Computed values

We ran DFT (LDA) on Mg6AgSb (Amm2) and found that its theoretical VBM–CBM gap is 0.00 eV.
When HfSnSe3Te (Cm) (biaxially strained by +3% in the (100) plane, cell otherwise fixed) is calculated with PBE+D3(BJ), the theoretical VBM–CBM gap is 0.00 eV.
When ordered GaTe0.5Se0.5 (P-6m2) (-3% (0001) biaxial strain) is calculated with r2SCAN+D3(BJ), the theoretical VBM–CBM gap is 0.73 eV. When GaTe0.5Se0.5 (alloy, monoclinic, C2/m) is measured, the band gap is 1.8 eV (nanostructure, photoluminescence).
We ran vdW-DF-C09 on GaBP2 (P3m1) (uniaxial [0001] strain of +2%) and found that its theoretical VBM–CBM gap is 0.20 eV.